[r2SCAN+rVV10] tetragonal sodium lithium tantalum selenide NaLi₂TaSe₄ in P4̄2m, #111: heat of formation = -1.11 eV per atom
[r2SCAN+rVV10] monoclinic radium beryllium selenide RaBeSe₂ in C2/m, #12: V/N = 26.4 Å³ per atom
[optB86b-vdW] orthorhombic TlSbF₈ in Cmmm, #65: V/N = 14.8 Å³ per atom
[VASP (PBEsol)] ZnTe with As impurities at 10^17.9 cm⁻³, grown at 1000 °C under conditions corresponding to 0.1 on a scale from anion-poor (0) to anion-rich (1) (remark: in holes, at the solubility limit): base-10 logarithm of the doping limit per cm³ = 20.55
[DFT (r2SCAN)] orthorhombic erbium copper germanide Er₃Cu₄Ge₄ in Immm, #71 (remark: 4f levels left out): theoretical E_g = 0.00 eV
[DFT (r2SCAN)] orthorhombic lead uranium oxide PbUO₄ in Pbcm, #57: V/N = 15.3 Å³ per atom
[hybrid DFT (HSE06)] α-NaOH in Cmcm: theoretical direct band gap = 4.95 eV
[r2SCAN+rVV10] orthorhombic lanthanum rhodium silicide LaRhSi₂ in Cmcm, #63, (1 1 0) slab: γ_surf = 1.60 J/m^2
[r2SCAN+rVV10] trigonal strontium bismuth sulfide Sr₂Bi₂S₅ in P3̄m1, #164: net spin moment = 0.00 μB/atom
[DFT (r2SCAN)] tetragonal holmium nickel silicide HoNi₂Si₂ in I4/mmm, #139: V/N = 14.6 Å³ per atom; vs expt.: volume 14.77 Å³/atom (diffraction)
[RPBE] YCoC2 in Amm2, (100) surface: ΔE_N (RPBE) = 0.00 eV
[hybrid DFT (HSE06)] Cl (CN = 4) neighboring Ti and Si (Y₂O₃ host, Δμ(O) = −4.2 eV) (remark: Fermi level 2 eV below the conduction edge): energy cost of forming the defect = 1.61 eV